We ran r2SCAN+rVV10 on SbB5N6 (space group P-6m2) and found that its density of electronic states g(E) within roughly 0.4 eV on either side of the Fermi level is 0.149 states/eV per atom.

We ran r2SCAN on Cu1 Ru1 Ti2 (space group P4/mmm) and found that its density of electronic states g(E) within roughly 0.2 eV on either side of the Fermi level is 0.906 states/eV per atom and its mean Fermi velocity ⟨vF⟩ is 2.751 10⁵ m/s.

When Zr2GeSiO8 (space group I-4) (-2% biaxial strain in the (001) plane) is calculated with HSE06@PBE, the computed minimum direct energy gap is 6.709 eV.

When AlYO3 (P63/mmc) at ambient pressure is measured, the volume is 12.34 Å³/atom (diffraction). When AlYO3 (space group P3m1) (at 4 GPa) is calculated with PET-OMAD-S+D3(BJ) (machine-learned potential), the volume is 11.0 Å³ per atom.

We ran PBEsol on As2 Au1 Mn1 Sr1 (space group I-4m2) and found that its net spin moment is 0.80 μ_B/atom.

In experiments on SnO2 (P42/mnm), the formation enthalpy is -580.9 kJ/mol (298 K, Barin thermochemical tables). When rutile SnO2 (space group P42/mnm) is calculated with LDA, the formation energy per atom is -2.06 eV per atom.

When ordered K0.5Li0.5Ta0.5Nb0.5Se3 (space group R3) is calculated with LDA, the electron effective mass is 0.44 m₀.

When fcc nickel (+0.8% isotropic strain within the (111) plane) is calculated with CHGNet 0.3.0 (machine-learned potential), the total energy per atom referenced to zero strain is 1.584 meV/atom and the mean in-plane stress σ∥ (positive = tensile) is 2.763 GPa.

We ran PBE on Co7 Ge6 Zr4 (space group Im-3m) (+1.5% axial strain in the [001] direction) and found that its ρ is 8.174 g/cm³, its avg. NN distance rNN is 2.516 Å, its minimum distance from Ge to its nearest neighbors is 2.425 Å, its first-shell Ge bond distance (max.) is 2.878 Å and its average Poisson strain is -0.413 %.

Experiment gives BiFeO3 (R3c) a volume of 12.48 Å³/atom (diffraction). We ran PET-OMat-S (machine-learned potential) on cubic perovskite BFO and found that its volume is 12.2 Å³ per atom.

When ordered Hf0.5Zr0.5GeO4 (space group P422) (-1.2% isotropic strain within the (001) plane) is calculated with HSE06@PBE, the computed minimum direct energy gap is 5.835 eV.

When calcite-type scandium orthoborate is calculated with PBE, the polycrystalline shear modulus in the Voigt-Reuss-Hill approximation is 78.61 GPa, the Young's modulus (Voigt–Reuss–Hill average) is 202.6 GPa, the second-order elastic constant C11 is 320.7 GPa, the second-order elastic constant C12 is 122.7 GPa and the second-order elastic constant C13 is 100.8 GPa.

When Mo1 Re1 S8 W2 (space group P3m1) is calculated with rVV10, the density of electronic states g(E) within roughly 0.4 eV on either side of the Fermi level is 0.314 states/eV per atom.

When Mg2SSe (space group P-4m2) (+1.6% uniaxial strain along [001], other dimensions held) is calculated with PBE0, the computed minimum direct energy gap is 4.438 eV.

When Ag1 Co1 (space group P-6m2) is calculated with PBE, the unit-cell parameter a is 2.716 Å, the lattice parameter c is 4.595 Å, the ρ is 9.437 g/cm³ and the avg. NN distance rNN is 2.716 Å.

When O6 Pb2 Sc1 Ta1 (space group Amm2) is calculated with PBEsol, the first-shell Ta bond distance (max.) is 1.959 Å.

Experiment gives unstrained TiO2 (P42/mnm) a volume of 10.40 Å³/atom (diffraction). We ran PET-OMAD-S (machine-learned potential) on TiO2 (space group Pnma) (+1% biaxial strain in the (010) plane) and found that its volume is 16.8 Å³ per atom.

We ran PBE0@PBE on Ca1 F1 P1 Zn1 (space group P-6m2) (P = 6 GPa) and found that its computed minimum direct energy gap is 3.870 eV.

When a sheet of BiVBr6 (+1% uniaxial strain along a shortest lattice vector) is calculated with PBE, the valence band maximum below the vacuum level is 5.81 eV.

When Al1 As3 Ga2 (space group P3m1) (+2.4% isotropic strain within the (0001) plane) is calculated with PET-OMAD-S+D3(BJ) (machine-learned potential) (remark: without LO-TO splitting), the highest Γ-point phonon frequency is 362 1/cm.

As measured, HfO2 (Fm-3m) at ambient pressure has a volume of 11.15 Å³/atom (diffraction). We ran PBE on cubic hafnium dioxide (P = 3 GPa) and found that its volume is 10.9 Å³ per atom.

We ran PET-OMAD-S (machine-learned potential) on As2 Ga4 N1 Sb1 (space group Pmm2) and found that its polycrystalline shear modulus in the Voigt-Reuss-Hill approximation is 35.09 GPa, its Young's modulus (Voigt–Reuss–Hill average) is 91.15 GPa, its isotropic Poisson ratio (VRH) is 0.299, its Vickers hardness HV from an empirical formula is 5.299 GPa, its speed of sound (longitudinal, polycrystalline) is 4.630 km s⁻¹ and its vt (polycrystal) is 2.480 km s⁻¹.

When ordered Hf0.5Ti0.5Se2 (space group Cmmm) is calculated with PBEsol, the volume is 23.6 Å³ per atom.

In experiments on ZnO (zincite, P63mc), the formation enthalpy is -348.28 kJ/mol (298 K). When ZnO (space group P63/mmc) is calculated with SevenNet-l3i5+D3(BJ) (machine-learned potential), the formation energy per atom is -1.18 eV per atom.